First-principles data

Formula; Space group; System; Theory; Remark; Result; measured
Cd3S2Se; Imm2; -; LDA+U; -; calculated energy band gap 0.60 eV; -
NiAs2O6; P-31m; -; PBEsol; -; "lattice parameter along the a axis 4.801 Å; lattice parameter c 4.387 Å; ρ 5.774 g/cm^3; ⟨d_NN⟩ 1.875 Å"; a = 4.758, c = 4.435 Å (neutron powder diffraction)
WTiCSi; R3m; -; MACE-MPA-0 (machine-learned potential); without LO-TO splitting; highest Γ-point phonon frequency 564 cm⁻¹; -
CaAl2TiO6 (calcium aluminum titanium oxide); P4/mmm; -; r²SCAN; -; harmonic average of the effective mass of holes over crystal directions 0.644 m_0; -
ScInGa2O6 (scandium indium gallium oxide); P3m1; under an applied pressure of 2 GPa; PBE; -; calculated minimum vertical band gap 2.099 eV; -
BaPbTi2O6 (barium lead titanium oxide); Amm2; biaxially strained by +1.5% in the (001) plane, cell otherwise fixed; HSE03; -; calculated minimum vertical band gap 3.576 eV; -
HfN; Fm-3m; on the lattice of InN; LDA; -; "density of states N(E) averaged over approximately E_F ± 0.2 eV 0.353 states/eV per atom; mean Fermi speed 9.766 10⁵ m/s"; -
Ga4TeSeS2; P3m1; biaxial ε_∥ = -2.4%, (0001) plane; PBE+D3(BJ); without LO-TO splitting; highest Γ-point phonon frequency 345 cm⁻¹; -
SnGeSe2; R-3m; +1.2% uniaxial strain along [11-20]; PBEsol; without LO-TO splitting; highest Γ-point phonon frequency 156 cm⁻¹; -
Ba2SrTi3O9 (barium strontium titanium oxide); Cmm2; biaxial ε_∥ = -1.2%, (010) plane; PBEsol; -; "lattice parameter along the a axis 5.510 Å; cell parameter along the b axis 16.83 Å; lattice parameter c 3.950 Å; ρ 5.893 g/cm^3; ⟨d_NN⟩ 2.086 Å; shortest bond length from O to its first coordination sphere 1.875 Å"; -
SrLi4Se2I2; P4/mmm; -; HSE06@PBE; -; calculated energy band gap 3.09 eV; -
GaBN2; R3m; under an applied pressure of 20 GPa; GW (G0W0@PBE); -; calculated minimum vertical band gap 5.205 eV; -